First-principles data

[PBEsol] InGaN2 in P-4m2: unit-cell parameter a = 3.335 Å, cell parameter along the c axis = 4.777 Å, ρ = 6.645 g/cm³, mean nearest-neighbour (NN) spacing = 2.014 Å, d_min(Ga–first shell) = 1.973 Å, distance from Ga to its farthest first-shell neighbor = 1.973 Å
[PBEsol] GaAlN₂ in R3̄m: unit-cell parameter a = 2.926 Å, cell parameter along the c axis = 14.34 Å, ρ = 5.843 g/cm³, mean nearest-neighbour (NN) spacing = 2.056 Å
[PBEsol] Ruddlesden-Popper Ba2SnO4 in I4/mmm: unit-cell parameter a = 4.153 Å, cell parameter along the c axis = 13.16 Å, ρ = 6.691 g/cm³, mean nearest-neighbour (NN) spacing = 2.221 Å, d_min(Sn–first shell) = 2.072 Å, distance from Sn to its farthest first-shell neighbor = 2.077 Å [lab value: a = 4.141, c = 13.283 Å (powder); Ba2SnO4 (I4/mmm): density = 6.4 g/cm³ (nanostructure, experimental, nanocrystalline powder, hydrostatic in toluene)]
[PBEsol] rock salt scandium(III) nitride: unit-cell parameter a = 4.473 Å, ρ = 4.377 g/cm³, mean nearest-neighbour (NN) spacing = 2.236 Å, d_min(Sc–first shell) = 2.236 Å, distance from Sc to its farthest first-shell neighbor = 2.236 Å [lab value: a = 4.502 Å (rocksalt), density = 4.34 g/cm³ (NaCl type, 298 K)]
[PBEsol] C15 ZrZn₂ in Fd3̄m: unit-cell parameter a = 7.279 Å, ρ = 7.647 g/cm³, mean nearest-neighbour (NN) spacing = 2.722 Å [lab value: a = 7.396 Å (C15 Cu2Mg type), density = 7.16 g/cm³ (cubic)]
[PBEsol] 3C-SiC in F-43m: unit-cell parameter a = 4.359 Å, ρ = 3.215 g/cm³, mean nearest-neighbour (NN) spacing = 1.888 Å, average nearest-neighbor distance around Si (CN = 4) = 1.888 Å [lab value: a = 4.36 Å (3C, 300 K), density = 3.21 g/cm³ (β, cubic, theoretical)]
[PBEsol] wurtzite AlN in P63mc, -2.25% uniaxial strain along [11-20]: unit-cell parameter a = 3.113 Å, cell parameter along the c axis = 5.011 Å, ρ = 3.286 g/cm³, mean nearest-neighbour (NN) spacing = 1.881 Å, d_min(N–first shell) = 1.881 Å, distance from N to its farthest first-shell neighbor = 1.902 Å [lab value: unstrained AlN (wurtzite, P63mc): a = 3.11, c = 4.98 Å (298 K, ultrafine powder, X-ray diffraction), density = 3.3 g/cm³ (298 K)]
[PBEsol] hcp Re in P63/mmc, +2.4% biaxial strain in the (0001) plane: unit-cell parameter a = 2.817 Å, cell parameter along the c axis = 4.369 Å, ρ = 20.60 g/cm³, mean nearest-neighbour (NN) spacing = 2.723 Å, d_min(Re–first shell) = 2.723 Å, distance from Re to its farthest first-shell neighbor = 2.817 Å [lab value: unstrained Re (hcp, P63/mmc): a = 2.761, c = 4.458 Å (293 K), density = 21.02 g/cm³ (293 K)]
[r²SCAN] hexagonal diamond elemental silicon in P6₃/mmc, +1.5% uniaxial strain along [11-20]: unit-cell parameter a = 3.833 Å, cell parameter along the c axis = 6.325 Å, ρ = 2.297 g/cm³, mean nearest-neighbour (NN) spacing = 2.352 Å, d_min(Si–first shell) = 2.352 Å, distance from Si to its farthest first-shell neighbor = 2.371 Å [lab value: unstrained Si (Si(IV), hexagonal hP4, P63/mmc): a = 3.8, c = 6.28 Å (293 K, metastable phase); unstrained Si (phase not stated): density = 2.33 g/cm³ (77 K)]
[PBEsol] AlB2-type magnesium diboride in P6/mmm: unit-cell parameter a = 3.066 Å, cell parameter along the c axis = 3.491 Å, ρ = 2.684 g/cm³, mean nearest-neighbour (NN) spacing = 2.009 Å, d_min(Mg–first shell) = 2.486 Å, distance from Mg to its farthest first-shell neighbor = 2.486 Å [lab value: a = 3.085, c = 3.523 Å (polycrystal, XRD Rietveld refinement), density = 2.62 g/cm³ (X-ray density)]
[PBEsol] platinum (Pt): unit-cell parameter a = 3.918 Å, ρ = 21.55 g/cm³, mean nearest-neighbour (NN) spacing = 2.770 Å [lab value: a = 3.924 Å (291 K, X-ray diffraction), density = 21.5 g/cm³ (cubic, 298 K)]
[PBEsol] marcasite ferrous disulfide in Pnnm, at 5 GPa: unit-cell parameter a = 4.327 Å, unit-cell parameter b = 5.294 Å, cell parameter along the c axis = 3.317 Å, ρ = 5.243 g/cm³, mean nearest-neighbour (NN) spacing = 2.175 Å, d_min(Fe–first shell) = 2.175 Å [lab value: FeS2 (Pnnm): a = 4.445, b = 5.425, c = 3.386 Å (diffraction, on the paper's own axes); FeS2 (marcasite, Pnnm) at ambient pressure: density = 4.9 g/cm³ (mineral specific gravity)]